First-principles data

r2SCAN gives Al<sub>2</sub>NP (#8) a mean atomic volume of 14.7 Å^3/atom. r2SCAN predicts that Al<sub>5</sub>NAs<sub>4</sub> (#160) has a mean atomic volume of 20.2 Å^3/atom. PBEsol gives HfTi<sub>4</sub>Mn (#2) a mean atomic volume of 16.1 Å^3/atom. r2SCAN gives SrSnO<sub>3</sub> (strontium stannate) (#148) a mean atomic volume of 14.8 Å^3/atom. Measurements on SrSnO3 (Pnma) find a volume of 13.07 Å³/atom (diffraction). SevenNet-0 (machine-learned potential) gives half-Heusler TiIrAs (at 2 GPa) a mean atomic volume of 17.3 Å^3/atom. MACE-MPA-0 (machine-learned potential) predicts that CaBi<sub>2</sub>O<sub>6</sub> (#162) (-1% biaxial strain in the (0001) plane) has a mean atomic volume of 15.3 Å^3/atom. PBEsol predicts that Cd<sub>6</sub>SSe<sub>5</sub> (#12) has a mean atomic volume of 21.8 Å^3/atom. r2SCAN predicts that Zn<sub>5</sub>S<sub>2</sub>Se<sub>2</sub>Te (#160) (-1.5% biaxial strain in the (10-10) plane) has a mean atomic volume of 22.1 Å^3/atom. GFN1-xTB (tight binding) gives Ti (titanium) (#72) a mean atomic volume of 18.8 Å^3/atom. As measured, Ti (P63/mmc) has a volume of 17.64 Å³/atom (diffraction). HSEsol gives Ca4SnGeP4 (Cm) a mean atomic volume of 22.9 Å^3/atom. GFN1-xTB (tight binding) gives zinc-blende BeSe (F-43m) a mean atomic volume of 17.0 Å^3/atom. LDA predicts that ordered PbGe<sub>0.25</sub>Sn<sub>0.75</sub> (#35) (+1.2% uniaxial strain along [001]) has a mean atomic volume of 35.6 Å^3/atom. r2SCAN gives ordered Ge<sub>0.125</sub>Si<sub>0.875</sub> (#25) a mean atomic volume of 20.4 Å^3/atom. r2SCAN+SOC predicts that BaMgS2 (Pmmn) has a mean atomic volume of 25.5 Å^3/atom. Tersoff (force field) gives ordered Si<sub>0.5</sub>Ge<sub>0.5</sub> (#164) (+0.75% biaxial strain in the (0001) plane) a mean atomic volume of 21.5 Å^3/atom. SevenNet-0 (machine-learned potential) predicts that TiAl (Pmma) has a mean atomic volume of 16.3 Å^3/atom.